At the PBEsol+U level, FeLi2P2S6 (space group #149) (+0.5% biaxial strain parallel to (0001)) shows a net magnetic moment of 0.36 μB per atom.

At the r²SCAN level, delafossite copper indium oxide (space group #166) shows a lattice constant a of 3.312 Å, a lattice constant c of 17.38 Å, a density of 6.348 g/cm³ and a mean distance to the nearest neighbour of 1.924 Å. Experiment gives it a = 3.292, c = 17.388 Å (diffraction).

According to DFT-LDA, SnIn2CuO6 (space group #187) (5 GPa) has a net magnetic moment of 0.10 μB per atom.

At the SevenNet-0 (machine-learned potential) level, rhodochrosite (manganese carbonate) (+3% shear deformation between [0001] and [11-20]) (remark: not the ground state) shows an energy relative to the unstrained cell of 0.908 meV/atom and a shear stress of 0.902 GPa.

According to PET-OMAD-S (machine-learned potential), NbTaC2 (space group #15) has a formation energy of -0.66 eV per atom.

According to GGA-PBEsol, a sheet of GaSe has a mean in-plane Young's modulus of the sheet of 71.01 N/m.

At the SevenNet-l3i5 (machine-learned potential) level, InP (space group P63/mmc) shows a shear modulus (Hill average) of 13.72 GPa, a Young's modulus (Hill average) of 38.57 GPa, an energy relative to the wurtzite structure of 264.5 meV/atom, a Poisson's ratio (Hill average) of 0.405, a longitudinal speed of sound in a polycrystal of 3.929 km/s and a transverse speed of sound in a polycrystal of 1.569 km/s. Experiment gives InP (F-43m) a shear modulus of 34 GPa, a Young's modulus of 89 GPa, a Poisson's ratio of 0.36 and a longitudinal speed of sound of 5.13 km/s. Experiment gives InP (zincblende, F-43m) a transverse speed of sound of 3.1 km/s (300 K).

According to optB86b-vdW, Fe2Sr3O5 (space group #71) (+1% biaxial strain parallel to (001)) has a density of states within about 0.2 eV of the Fermi level of 0.521 states/eV per atom, a spin polarisation near the Fermi level of -71.41 % and a largest spin moment on one atom of 2.294 μB. When Fe2Sr3O5 (Immm) is measured, the ordered moment is 2.76 μB (for Fe, at 1.4 K, by neutron diffraction, on a powder).

According to GGA-PBEsol, Mo2VLu (space group #10) has a mean distance from the Lu site to its 14 nearest neighbours of 3.002 Å.

At the r²SCAN level, Mg2Cr3O8 (space group P63mc) shows a largest spin moment on one atom of 2.230 μB.

According to GGA-PBE, Ho2KRbS4 (space group #12) has a volume of 26.9 Å³ per atom.

At the HSE06@PBE level, SnGeS2 (space group #31) (+3% shear deformation between [001] and [010]) shows a calculated band gap of 1.22 eV.

According to GGA-PBE, NbHf2O6 (space group #164) (under uniaxial strain of -3.6% in the [0001] direction) has a mean transverse strain of 1.462 %.

At the r²SCAN level, a sheet of FeS (-1.5% uniaxial strain in its plane, at right angles to a shortest lattice vector) shows a density of states within about 0.2 eV of the Fermi level of 0.457 states/eV per atom.

At the GGA-PBE level, Ti2HfBa3O9 (space group #38) shows a calculated band gap of 2.58 eV.

According to GGA-PBEsol, Sn5Ge7 (space group C2) (-1.5% biaxial strain in the (010) plane) has a volume of 23.7 Å³ per atom.

At the GGA-PBE level, tantalum nitride (space group #194) (-1.5% biaxial strain parallel to (11-20)) shows a volume of 10.5 Å³ per atom. In experiments on unstrained TaN (P63/mmc), the volume is 9.89 Å³/atom (diffraction).

At the r²SCAN level, K2Sb2TiS6 (space group #147) shows a calculated smallest direct gap of 0.932 eV.

According to GGA-PBEsol, TaNi3Cu3Ga (space group Pmmm) (at 12 GPa) has a longest distance from Ta to its first shell of neighbours of 2.616 Å and a change in volume of -5.285 %.

According to PET-OMat-S (machine-learned potential), MgZn2O3 (space group P3m1) has a volume of 12.3 Å³ per atom.

According to GGA-PBE, Na6SbBi (space group #187) (+1% uniaxial deformation along [1-100], cell otherwise fixed) (remark: without LO-TO splitting) has a highest zone-center phonon frequency of 184 cm⁻¹.

At the GGA-PBEsol level, ZrTiO4 (space group I-4m2) shows a lowest optical phonon at the zone centre (negative if imaginary) of -141.8 cm⁻¹.

At the GGA-PBE level, TiZrSi2 (space group #25) (15 GPa) (remark: doubtful) shows a longest distance from Ti to its first shell of neighbours of 2.839 Å.

At the GGA-PBE level, AlScYLaO6 (space group #82) (remark: doubtful: it includes the strain energy of another functional's geometry) shows a formation energy of -3.32 eV per atom.

At the PET-OMAD-S (machine-learned potential) level, Cd2SeTe (space group #166) shows a volume of 24.6 Å³ per atom.

According to EAM (force field), Mo2Fe (space group #164) (67% unlike-species pairs, P-3m1 ordering) has a volume of 14.4 Å³ per atom.

According to LAK, Hf2Zr3O10 (space group R-3m) (-1% uniaxial strain along [0001]) has a calculated band gap of 4.04 eV.

According to r2SCAN+D4, indium monotelluride (space group #194) (under uniaxial strain of -0.8% in the [11-20] direction) has a calculated smallest direct gap of 0.764 eV. In experiments on InTe (P63/mmc), the band gap is 1.8 eV (film, 2 layers, scanning tunnelling spectroscopy).

At the DFT-LDA level, Cu3Co3FeNb (space group #115) (remark: doubtful: it includes the strain energy of another functional's geometry) shows a formation energy of 0.05 eV per atom.

According to r²SCAN, L12 FePt3 (space group Pm-3m) (remark: not the ground state) has a volume of 14.7 Å³ per atom. Experimentally, it has a volume of 14.42 Å³/atom (diffraction).

At the GGA-PBEsol level, PtReS2Te2 (space group #44) (-2% biaxial strain parallel to (100)) shows a longest distance from Re to its first shell of neighbours of 2.790 Å and a strain normal to the (100) plane of 0.803 %.

According to GGA-PBEsol, Ti2SiGe (space group #12) (-1% biaxial strain parallel to (001)) (remark: without LO-TO splitting) has a highest zone-center phonon frequency of 362 cm⁻¹.